## LiAgSO4 (I-4)
HSE06 hybrid DFT results
calculated direct band gap: 5.172 eV

## Mg4ZnS5 (R3m), on the lattice of Mg4ZnSe5
DFT (PBEsol) results
calculated direct band gap: 2.048 eV

## C6H11Cl3O2 (P21/c), at 4 GPa
r2SCAN+D4 results
calculated direct band gap: 5.916 eV

## Sr<sub>2</sub>Si<sub>3</sub>O<sub>8</sub> (#12)
r2SCAN meta-GGA results
calculated direct band gap: 4.776 eV

## ordered In<sub>0.5</sub>Ga<sub>0.5</sub>Al<sub>2</sub>NP<sub>2</sub> (#8)
DFT-LDA results
calculated direct band gap: 0.668 eV

## Rb<sub>3</sub>TaSeTe<sub>3</sub> (#160), lattice parameters set to K<sub>3</sub>TaSeTe<sub>3</sub> values
HSE06 hybrid DFT results
calculated direct band gap: 2.036 eV

## massicot (lead(II) oxide), -1.6% uniaxial deformation along [001]
MGGAC results
calculated direct band gap: 2.962 eV
observed: unstrained PbO (P4/nmm): smallest direct gap = 2.84 eV (300 K, optical absorption)

## silica (SiO<sub>2</sub>) (#230), (111) biaxial strain, ε = +1.5%
DFT-LDA results
calculated direct band gap: 5.492 eV
observed: unstrained SiO2 (P42/mnm): optical gap = 8.75 eV (single crystal, 290 K, optical absorption threshold)

## KHCl<sub>2</sub> (#11)
DFT-LDA results
calculated direct band gap: 5.038 eV

## Mg2SiO4 (P-3m1)
HSE06 hybrid DFT results
calculated direct band gap: 6.595 eV
observed: Mg2SiO4 (forsterite, Pnma): band gap = 8.8 eV (298 K, approximate value)

## Mg2SnO4 (Cmc21)
DFT (PBEsol) results
calculated direct band gap: 2.723 eV

## Al2IBr (C2/m)
HSE06+D3(BJ) results
calculated direct band gap: 1.343 eV